Simulation summary

| Crystal | Space group | Case | Theory | Result | observed |
|---|---|---|---|---|---|
| copper | No. 225 | (001) surface, 3.6 Å film | GGA-PBE | density of states within about 0.2 eV of the Fermi level 0.343 states/eV per atom | - |
| MgZnSe2 | - | (11-20) film, about 8 Å thick ({110} on the underlying cubic axes), with O for the outermost Se | HSE | ionization potential 6.0 eV | - |
| hexagonal ferrous selenide | - | - | MACE-MPA-0 (machine-learned potential) | volume 16 Å³ per atom | volume 17.02 Å³/atom (diffraction) |
| reidite (zirconium orthosilicate) | - | (001) surface, 10.6 Å film | GGA-PBE | surface energy 0.9 J/m² | - |